First-principles data

We ran MACE-MPA-0 (machine-learned potential) on Au2Pd9Nb [I4/mmm, tetragonal] and found that its volume per atom is 16.0 A^3/atom. We ran vdW-DF2 on Re4NbTa2 [C2/m, monoclinic] and found that its density of states N(E) averaged over approximately E_F ± 0.2 eV is 0.690 states/eV per atom. We ran optB88-vdW on PbAuPdZr [F-43m, cubic] (remark: without LO-TO splitting) and found that its maximum zone-center phonon frequency (no LO-TO splitting) is 119 cm⁻¹. We ran HSE on Mn2Rb3CsSb4 [Amm2, orthorhombic] and found that its computed band gap is 0.00 eV. When Rh3Te4 [C2/m, monoclinic] is calculated with PET-OMat-S (machine-learned potential), the E_f is -0.38 eV per atom. We ran GGA-PBEsol on GaNiPtRh [F-43m, cubic] (under biaxial strain of +2.25% in the (110) plane) and found that its density of states N(E) averaged over approximately E_F ± 0.2 eV is 1.159 states/eV per atom, its ⟨v_F⟩ is 1.868 10⁵ m/s, its degree of spin polarisation around E_F is -65.47 %, its max. atomic spin moment m_s is 0.586 μB, its MAE (positive for easy axis) is 0.019 meV/atom and its magnetocrystalline anisotropy energy density (positive for an easy axis) is 0.224 MJ/m³. We ran evGW@r2SCAN on Li3NbO4 [I4/mmm] and found that its computed band gap is 3.45 eV. When Np [Im-3m, cubic] is calculated with CHGNet 0.3.0 (machine-learned potential), the relative energy vs. the Pnma polymorph is 285.6 meV/atom. We ran rSCAN on ZnHg2MgTe4 [Pmm2, orthorhombic] and found that its computed band gap is 0.80 eV. When V2Se3 [C2/m, monoclinic] is calculated with rVV10 (remark: without LO-TO splitting), the maximum zone-center phonon frequency (no LO-TO splitting) is 334 cm⁻¹. When Cs2CaZn2S4 [C2/m] (on the lattice of Cs2CaCd2S4) is calculated with r²SCAN, the incompressibility is 19 GPa. We ran PBEsol+D3 on Ag4Mg2Ba [I4/mmm, tetragonal] and found that its density of states N(E) averaged over approximately E_F ± 0.2 eV is 0.319 states/eV per atom. When La3Mg4Y [P4/mmm] (on the lattice of Sr3Mg4Y) is calculated with SevenNet-l3i5 (machine-learned potential), the Voigt–Reuss–Hill shear modulus is 7.33 GPa, the E_Hill is 20.02 GPa, the c11 is 28.29 GPa, the c12 is 22.80 GPa, the c13 is 22.98 GPa and the c33 is 28.88 GPa. When Zn2Ag2Pb3P4 [P-3m1, trigonal] is calculated with GGA-PBEsol, the E_f is 0.01 eV per atom. We ran GGA-PBEsol on SnPd [P6/mmm, hexagonal] (lattice parameters set to AgSn values) (remark: doubtful) and found that its density of states N(E) averaged over approximately E_F ± 0.2 eV is 0.697 states/eV per atom. We ran r2SCAN0+SOC on ZnCsP [P-6m2, hexagonal] (-0.8% strain applied along the [1-100] axis) and found that its volume per atom is 28.1 A^3/atom. When In4SiS3 [Pmmm, orthorhombic] is calculated with HSE, the computed band gap is 0.00 eV. When Al2GaN2As [P3m1, trigonal] is calculated with GGA-PBEsol, the volume per atom is 13.9 A^3/atom. We ran PBEsol+U on RuNiSmGe2 [I-4m2, tetragonal] (at 1.5 GPa) and found that its density of states N(E) averaged over approximately E_F ± 0.2 eV is 0.549 states/eV per atom, its degree of spin polarisation around E_F is 26.30 % and its max. atomic spin moment m_s is 5.641 μB. When SnZrSe2S2 [P-4, tetragonal] (at 4.5 GPa) is calculated with GGA-PBEsol, the volume per atom is 24.2 A^3/atom. We ran HSE on ScAgTe2 [I-42d, tetragonal] and found that its volume per atom is 34.3 A^3/atom. We ran PET-OMat-S (machine-learned potential) on Al4Ga2Sb3As3 [P3m1, trigonal] and found that its E_f is -0.26 eV per atom. We ran r²SCAN on V5Al [C2/m] and found that its Debye temperature from elastic constants is 408.7 K. When SiO2 [P1, triclinic] is calculated with GW (G0W0 from HSE06), the computed smallest direct gap is 9.566 eV. In experiments on SiO2 (P42/mnm), the optical gap is 8.75 eV (single crystal, 290 K, optical absorption threshold). We ran AM05 on D019 GaFe3 (under biaxial strain of -1.5% in the (0001) plane) and found that its density of states N(E) averaged over approximately E_F ± 0.2 eV is 0.727 states/eV per atom, its degree of spin polarisation around E_F is 5.57 % and its max. atomic spin moment m_s is 2.149 μB. In experiments on unstrained GaFe3 (Fm-3m), the ordered moment is 1.7 μB (for Fe). We ran r²SCAN on AuMn5 [P-62m, hexagonal] (remark: doubtful) and found that its c13 is 27.90 GPa, its c44 is 44.53 GPa, its max. atomic spin moment m_s is 4.108 μB, its ν_H is 0.275, its polycrystalline P-wave velocity is 4.074 km s⁻¹ and its transverse sound velocity v_t of the polycrystalline aggregate is 2.270 km s⁻¹. We ran r²SCAN on FeCaLiO3 [C2, monoclinic] (remark: doubtful) and found that its m_e* is 4.35 m₀. We ran DD-r2SCANH on CoNaRb2H6 [P-3m1, trigonal] and found that its strong-absorption edge at α = 10 × 10⁴ cm⁻¹ is 8.313 eV, its reflectance at 589 nm is 4.449 %, its n(589 nm) is 1.535, its imaginary refractive index (589 nm) is 0.000, its n(193 nm) is 1.741 and its imaginary refractive index (193 nm) is 0.000. When Ag4Au5Pd [Cmmm, orthorhombic] is calculated with WC, the density of states N(E) averaged over approximately E_F ± 0.2 eV is 0.272 states/eV per atom. We ran r²SCAN on TiZrAs2Se2 [C2/m, monoclinic] and found that its E_f is -1.12 eV per atom. We ran r²SCAN on Au3Pd2La2 [C2/m, monoclinic] (under biaxial strain of +0.75% in the (010) plane) and found that its computed band gap is 0.00 eV. When YFeCd5 [P4/mmm] (+1.6% biaxial strain in the (110) plane, other dimensions held) is calculated with HSE (remark: not the ground state), the computed band gap is 0.00 eV.